Computed values

When a neutral Y antisite on the Sr site in SrY3In4 in P4/mmm (32-atom cell) is calculated with optB88-vdW, the density of states N(E) averaged over approximately E_F ± 0.4 eV is 0.638 states/eV per atom. We ran HSE06 on SrPdAs in Cmcm (remark: doubtful) and found that its density of states N(E) averaged over approximately E_F ± 0.4 eV is 0.380 states/eV per atom. When an In dopant on a Mg site in MgAg4Al2 in R-3m (1 in 4) is calculated with PBEsol, the density of states N(E) averaged over approximately E_F ± 0.4 eV is 0.298 states/eV per atom. We ran r2SCAN+D3(BJ) on a neutral S monovacancy (site 6 of 8) in VMo2TaS8 in P3m1 (36-atom cell) and found that its density of states N(E) averaged over approximately E_F ± 0.4 eV is 0.229 states/eV per atom and its maximum spin magnetic moment on a single atom is 0.973 μB. We ran HSE06 on a Hf dopant on a Zr site (next to 6 Au and 4 Pt) in Zr2PtAu3 in P4mm (1 in 8) and found that its density of states N(E) averaged over approximately E_F ± 0.4 eV is 0.278 states/eV per atom. When Ti2Rh9Cu in P4/mmm is calculated with r2SCAN+SOC, the density of states N(E) averaged over approximately E_F ± 0.4 eV is 0.876 states/eV per atom. When a vanadium dopant on a Si site in C54 TiSi2 (1 in 24) is calculated with HISS+SOC, the density of states N(E) averaged over approximately E_F ± 0.4 eV is 0.318 states/eV per atom. We ran r2SCAN+SOC on the neutral As self-interstitial in Sc4As3S in Cmmm (32-atom cell) and found that its density of states N(E) averaged over approximately E_F ± 0.4 eV is 0.241 states/eV per atom. We ran r2SCAN on a neutral Ga monovacancy in Nb3GaC in Cmcm (30-atom cell) and found that its density of states N(E) averaged over approximately E_F ± 0.4 eV is 0.511 states/eV per atom. When a neutral interstitial He atom in Pd2AgSn in P4/mmm (32-atom cell) is calculated with r2SCAN, the density of states N(E) averaged over approximately E_F ± 0.4 eV is 0.437 states/eV per atom. When CaRuPd2Ga4 in R-3m is calculated with PBEsol, the density of states N(E) averaged over approximately E_F ± 0.4 eV is 0.398 states/eV per atom. When Cu4In3Sn3Sb2 in Cm is calculated with HSE06, the density of states N(E) averaged over approximately E_F ± 0.4 eV is 0.313 states/eV per atom. We ran HISS on TaSi2 in P3112 and found that its density of states N(E) averaged over approximately E_F ± 0.4 eV is 0.233 states/eV per atom. We ran vdW-DF2 on Sc substituting for Ta in HfTaVSi6 in P2 (1 in 4) and found that its density of states N(E) averaged over approximately E_F ± 0.4 eV is 0.325 states/eV per atom. When a Ti dopant on a Zr site (site 2 of 2) in CaSc2Zr3N6 in P-1 (1 in 9) is calculated with PBEsol, the density of states N(E) averaged over approximately E_F ± 0.4 eV is 0.211 states/eV per atom. We ran LDA on SrMo6PS7 in P1 (middle pair) (remark: doubtful: the cells may differ in a second way, such as a distortion that only some of them made, so their differences needn't come from the stated change) and found that its density of states N(E) averaged over approximately E_F ± 0.4 eV is 0.479 states/eV per atom. We ran BEEF-vdW on Zr8N7 in C2/m and found that its density of states N(E) averaged over approximately E_F ± 0.4 eV is 0.340 states/eV per atom. We ran HSE06 on a Pd dopant on a Co site in ScZrRuCo in F-43m (1 in 8) and found that its density of states N(E) averaged over approximately E_F ± 0.4 eV is 0.347 states/eV per atom, its spin polarization around the Fermi energy is 10.70 %, its net μ_spin per cell is 4.418 μB and its maximum spin magnetic moment on a single atom is 1.700 μB. We ran PBEsol on La2PtAl6Si4 in R-3m and found that its density of states N(E) averaged over approximately E_F ± 0.4 eV is 0.300 states/eV per atom, its G_H is 47.10 GPa, its E_VRH is 120.1 GPa, its c11 is 159.3 GPa, its c12 is 54.52 GPa and its c13 is 55.92 GPa. When La2Ni3PtGe4 in C222 is calculated with PBEsol, the density of states N(E) averaged over approximately E_F ± 0.4 eV is 0.608 states/eV per atom. When a neutral Sb monovacancy in Rh4Sn3Sb in Pm (32-atom cell) is calculated with HSE06, the density of states N(E) averaged over approximately E_F ± 0.4 eV is 0.346 states/eV per atom. We ran r2SCAN+SOC on Zn substituting for Mo in MoAl5 in R-3c (1 in 8) and found that its density of states N(E) averaged over approximately E_F ± 0.4 eV is 0.302 states/eV per atom. We ran r2SCAN on a neutral Ta monovacancy (site 3 of 3) in Ta3W3Mo in Cm (28-atom cell) and found that its density of states N(E) averaged over approximately E_F ± 0.4 eV is 0.682 states/eV per atom. When Lu2Sc4Zn5Si in C2/m is calculated with vdW-DF-cx, the density of states N(E) averaged over approximately E_F ± 0.4 eV is 0.717 states/eV per atom. When Fe2N in P-31m is calculated with SCAN, the density of states N(E) averaged over approximately E_F ± 0.4 eV is 0.841 states/eV per atom, the spin polarization around the Fermi energy is -31.61 % and the maximum spin magnetic moment on a single atom is 2.051 μB. As measured, Fe2N (Pbcn) has an ordered moment of 0.06 μB (for Fe, average moment per Fe). We ran r2SCAN on a neutral interstitial H atom in Ti2WGe2 in P4/mbm (30-atom cell) and found that its density of states N(E) averaged over approximately E_F ± 0.4 eV is 0.417 states/eV per atom. We ran HSE06 on a C dopant on an O site in Y4In2O in P21/m (1 in 4) and found that its density of states N(E) averaged over approximately E_F ± 0.4 eV is 0.468 states/eV per atom. When Ta2Ru in Cmcm is calculated with HSE06, the density of states N(E) averaged over approximately E_F ± 0.4 eV is 0.499 states/eV per atom. When a Rh dopant on a Ge site in L12 Ni3Ge in Pm-3m (1 in 8) is calculated with LDA, the density of states N(E) averaged over approximately E_F ± 0.4 eV is 1.002 states/eV per atom. We ran HSE06 on a neutral O monovacancy in Zr6AlO in R-3 (32-atom cell) and found that its density of states N(E) averaged over approximately E_F ± 0.4 eV is 0.697 states/eV per atom. When IrRh2Al8 in P1 is calculated with AM05, the density of states N(E) averaged over approximately E_F ± 0.4 eV is 0.340 states/eV per atom. When Y4Si3 in I-43d is calculated with PBEsol (remark: doubtful: the average over energy may be far from the value at the Fermi level itself, and can even change the other way), the density of states N(E) averaged over approximately E_F ± 0.4 eV is 0.444 states/eV per atom.